Formula	Symmetry	System	Functional	Remark	Result	experiment
Na2ScInI4Br2	P-1	-	HSE06	-	calculated energy band gap 2.74 eV	-
D022 NbNi3	-	+2% uniaxial strain parallel to [001]	HSE06	-	calculated energy band gap 0.00 eV	-
zincblende gallium(III) nitride	F-43m	under biaxial strain of -2.4% in the (001) plane, other dimensions fixed	GFN1-xTB (tight binding)	-	total energy per atom referenced to zero strain 10.80 meV/atom; half-trace of the in-plane stress tensor (compression negative) -5.889 GPa	-
HgGa4P4Se	R3m	(0001)-plane biaxial strain: +0.75%	PBEsol	-	total energy per atom referenced to zero strain 1.182 meV/atom; half-trace of the in-plane stress tensor (compression negative) 1.161 GPa	-
LiRhS2	P-3m1	-	HSE06	-	calculated E_g^dir 2.150 eV	-
MgHg3S4	P3m1	sheared by +4.5% between the [1-100] and [0001] axes	OFR2	-	total energy per atom referenced to zero strain 1.983 meV/atom; shear stress component 0.568 GPa	-
BaNi2Ge2O7	I4/mmm	-	MS0	not the ground state	magnetization M 0.33 μB per atom	-
BaSrCd4In2Ga2	Amm2	-	r2SCAN+rVV10+SOC	-	formation energy from the elements -0.41 eV/atom	-
Rb3NaCuI5	Imm2	-	AK13	-	electron effective mass 0.73 m_e	-
HfTiAu2	P4mm	at 10 GPa	mBEEF	-	density of states within about 0.2 eV of the Fermi energy 0.464 states/eV per atom; average band velocity magnitude at E_F 4.750 10⁵ m/s	-
IrCuZnSn	I-4m2	-	PET-OMAD-S (machine-learned potential)	-	B_0 162 GPa	-
SrZn2P	I-4m2	-	PET-OMat-S (machine-learned potential)	-	B_0 50 GPa	-
cubic perovskite potassium trifluorozincate	-	15 GPa	LDA	-	cell volume per atom 11.1 Å^3/atom	KZnF3 (Pm-3m) at ambient pressure: volume = 13.29 Å³/atom (diffraction)
Cu5AuGa2	I4/mmm	-	HSE03	-	calculated energy band gap 0.00 eV	-
Zr4AlAsN2	P-6m2	-	PET-MAD-S 1.6 (machine-learned potential)	-	cell volume per atom 16.2 Å^3/atom	-
RbK2Br3	P-3m1	-	PBEsol	-	calculated E_g^dir 4.271 eV	-
V6PtAl	Pm-3	-	HSE06	without LO-TO splitting	ω_max(Γ) 366 cm^-1	-
CsInS2	I-4m2	-	r2SCAN	doubtful	directionally averaged hole effective mass (harmonic mean) 1.387 m_e	-
Mg3ZnGa2Al3	P-62m	-	SevenNet-0 (machine-learned potential)	-	frequency of the lowest Γ-point optical mode (negative values denote imaginary frequencies) 72.83 cm^-1	-
TiAu5	Cmmm	-	r2SCAN	-	calculated density 16.51 g cm⁻³; mean nearest-neighbour (NN) spacing 2.827 Å; lattice constant a 4.212 Å; b 12.41 Å; unit cell dimension c 3.975 Å; avg. NN distance at the Au site (12 neighbors) 2.911 Å	-
Ba2Cl5	Ibam	-	PET-MAD-S 1.6 (machine-learned potential)	-	cell volume per atom 28.3 Å^3/atom	-
AlSiTe3	C2/m	under biaxial strain of +1.5% in the (001) plane, other dimensions fixed	r2SCAN+rVV10	-	mean nearest-neighbour (NN) spacing 2.545 Å; minimum distance from Al to its nearest neighbors 2.852 Å; distance from aluminum to the furthest atom in its first coordination sphere 2.865 Å	-
fluorite-type nickel disilicide	-	(110)-plane biaxial strain: +0.75%	PBEsol	-	cell volume per atom 13.1 Å^3/atom	unstrained NiSi2 (Fm-3m): volume = 13.17 Å³/atom (diffraction)
CaMg2La	Fm-3m	-	HSE06	-	formation energy from the elements -0.15 eV/atom	-
Hf2Ge2SeS	P4mm	-	PBEsol	-	cell volume per atom 17.6 Å^3/atom	-
PbBiO2Br	I4mm	-	PBEsol	-	cell volume per atom 20.0 Å^3/atom	-
LiTiZnGa	Pmmm	-	r2SCAN	-	formation energy from the elements -0.32 eV/atom	-
KAgTe	P63/mmc	-	SevenNet-0 (machine-learned potential)	-	B_0 20 GPa	-
BaAuO4	P-1	-	r2SCAN	-	frequency of the lowest Γ-point optical mode (negative values denote imaginary frequencies) 66.37 cm^-1	-
LaRhNiP2	I-4m2	-	HSE06	without LO-TO splitting	ω_max(Γ) 321 cm^-1	-
AgScO2	R-3m	-	HSE06	-	calculated energy band gap 0.00 eV	optical gap = 3.8 eV (powder, diffuse reflectance)
PbZrO3	Ima2	-	DD-r2SCANH	-	calculated E_g^dir 4.013 eV	-